{"compound": "trigonal HfNbS₃Te", "space_group": "No. 156", "method": "MS-B86bl", "remark": "doubtful", "density of states within about 0.2 eV of the Fermi level [states/eV per atom]": 0.530}
{"compound": "monoclinic Co₅MoTaW", "space_group": "No. 8", "method": "vdW-DF-C09", "density of states within about 0.2 eV of the Fermi level [states/eV per atom]": 0.979}
{"compound": "trigonal LaMgNi₂P₂", "space_group": "No. 164", "method": "PBEsol", "density of states within about 0.2 eV of the Fermi level [states/eV per atom]": 0.480, "shear modulus (Hill average) [GPa]": 62.88, "Young's modulus (Hill average) [GPa]": 161.4, "elastic constant C11 [GPa]": 246.2, "elastic constant C12 [GPa]": 79.94, "elastic constant C13 [GPa]": 91.12}
{"compound": "cubic Co₂GeMn", "space_group": "No. 225", "system": "(111) biaxial strain, ε = -2%", "method": "r2SCAN", "density of states within about 0.2 eV of the Fermi level [states/eV per atom]": 0.301, "mean Fermi velocity [10⁵ m/s]": 5.580, "spin polarisation near the Fermi level [%]": 83.93, "largest spin moment on one atom [μB]": 3.213, "energy relative to the unstrained cell [meV/atom]": 13.85, "mean in-plane stress, positive in tension [GPa]": -9.830, "measured": "unstrained Co2GeMn (Fm-3m): ordered moment = 3.25 μB (for Mn, XMCD)"}
{"compound": "V4Re3", "space_group": "I4/mmm", "method": "PBEsol", "density of states within about 0.2 eV of the Fermi level [states/eV per atom]": 0.545}
{"compound": "monoclinic Ca₂HfSb₄Zr", "space_group": "No. 10", "method": "SCAN+rVV10", "density of states within about 0.2 eV of the Fermi level [states/eV per atom]": 0.189}
{"compound": "Ta2Pt", "space_group": "I4/mmm", "method": "M06-SX", "density of states within about 0.2 eV of the Fermi level [states/eV per atom]": 0.653, "mean Fermi velocity [10⁵ m/s]": 6.053}
{"compound": "tetragonal MnSiZn", "space_group": "No. 129", "method": "PBEsol", "remark": "not the ground state", "density of states within about 0.2 eV of the Fermi level [states/eV per atom]": 0.472, "spin polarisation near the Fermi level [%]": -0.85, "shear modulus (Hill average) [GPa]": 54.68, "Young's modulus (Hill average) [GPa]": 145.2, "elastic constant C11 [GPa]": 207.5, "elastic constant C12 [GPa]": 114.5}
{"compound": "V4CrCo3", "space_group": "P4/mmm", "method": "mBEEF", "density of states within about 0.2 eV of the Fermi level [states/eV per atom]": 0.611, "spin polarisation near the Fermi level [%]": 62.40, "largest spin moment on one atom [μB]": 1.418}
{"compound": "orthorhombic SnTa₂Te₄", "space_group": "No. 44", "method": "r2SCAN", "density of states within about 0.2 eV of the Fermi level [states/eV per atom]": 0.332}
{"compound": "tetragonal CoGeLa", "space_group": "No. 129", "method": "PBEsol", "density of states within about 0.2 eV of the Fermi level [states/eV per atom]": 0.586, "spin polarisation near the Fermi level [%]": 25.92, "largest spin moment on one atom [μB]": 0.449, "magnetocrystalline anisotropy (positive for an easy axis) [meV/atom]": -0.026, "magnetocrystalline anisotropy per volume (positive for an easy axis) [MJ/m³]": -0.209, "orbital moment of the most magnetic element [μB]": 0.019}
{"compound": "tetragonal GaTa₂", "space_group": "No. 139", "system": "fixed Ta₂Cd cell", "method": "HSE06", "density of states within about 0.2 eV of the Fermi level [states/eV per atom]": 0.650, "mean Fermi velocity [10⁵ m/s]": 4.473}